Formula & Symmetry & Method & E$_{f}$ [eV/atom] & measured \\
\hline
In$_{2}$AlAsSe$_{3}$ & Cm & r2SCAN+rVV10 & -0.67 & - \\
BaPt2Zn3 & C2/m & r2SCAN meta-GGA & -0.63 & - \\
HfPt$_{6}$Sb & P4/mmm & r2SCAN meta-GGA & -0.64 & - \\
SiAs$_{2}$ & Pnma & r2SCAN+rVV10 & -0.02 & SiAs2 (Pbam): formation enthalpy -11.1 kJ/mol (298 K, direct synthesis drop calorimetry) \\
La$_{2}$AlSi$_{2}$ & P4/mbm & r2SCAN meta-GGA & -0.68 & - \\
YSc$_{12}$Al$_{3}$ & P4/mmm & r2SCAN meta-GGA & -0.15 & - \\
HfGe$_{2}$ & Fddd & r2SCAN meta-GGA & -0.43 & - \\
Hf$_{2}$Mn & C2/m & r2SCAN meta-GGA & -0.01 & - \\
MgMnP2O7 & P-1 & r2SCAN+U & -2.67 & - \\
Y4RhS3 & Cmmm & r2SCAN meta-GGA & -1.87 & - \\
WAlSi & I4mm & r2SCAN meta-GGA & -0.18 & - \\
ScAlSi & Cmcm & r2SCAN meta-GGA & -0.61 & - \\
Sc$_{5}$GeO$_{5}$ & C2/m & r2SCAN meta-GGA & -2.71 & - \\
ordered Sr$_{0.5}$Ca$_{0.5}$VO$_{3}$ & Pmc2$_{1}$ & r2SCAN+U & -2.93 & - \\
LaAg$_{2}$Ga & Amm2 & r2SCAN meta-GGA & -0.39 & - \\
Cu$_{3}$InS$_{4}$ & I$\bar{4}$2m & r2SCAN meta-GGA & -0.47 & - \\
Li$_{3}$BaReN$_{3}$ & R$\bar{3}$ & r2SCAN meta-GGA & -0.77 & - \\
LiAcSbH & P3m1 & r2SCAN meta-GGA & -1.07 & - \\
CsMgVI6 & C2 & r2SCAN+U+rVV10 & -1.02 & - \\
Ca$_{2}$CeN$_{2}$ & R$\bar{3}$m & r2SCAN+rVV10 & -1.25 & - \\
C15H14O3 & Pc & r2SCAN+rVV10 & -0.14 & - \\
Cs$_{2}$CaTa$_{6}$Cl$_{18}$ & R$\bar{3}$ & r2SCAN meta-GGA & -1.81 & - \\
Mg$_{3}$Co$_{2}$P$_{2}$ & Cmcm & r2SCAN meta-GGA & -0.49 & - \\
MoRu$_{3}$P$_{2}$ & Pmc2$_{1}$ & r2SCAN meta-GGA & -0.55 & - \\
Ba$_{2}$SrCu$_{2}$HgO$_{6}$ & P4/mmm & r2SCAN meta-GGA & -1.86 & - \\
Sc$_{4}$NSe$_{3}$ & Cmmm & r2SCAN meta-GGA & -1.80 & - \\
Ra$_{2}$CdRuO$_{6}$ & Fm$\bar{3}$m & r2SCAN meta-GGA & -1.94 & - \\
CuPdO$_{3}$ & Cmmm & r2SCAN+U & -0.66 & - \\
ZrNi$_{6}$Zn$_{5}$ & P2/m & r2SCAN meta-GGA & -0.27 & - \\
NdB4 & P4/mbm & r2SCAN meta-GGA & -0.63 & formation enthalpy -266 kJ/mol, or -0.552 eV per atom (give or take 0.016, at 298 K) \\
Ba$_{2}$IrF$_{8}$ & C2/m & r2SCAN meta-GGA & -3.07 & - \\
Mg8Pd2Si & C2/m & r2SCAN meta-GGA & -0.31 & - \\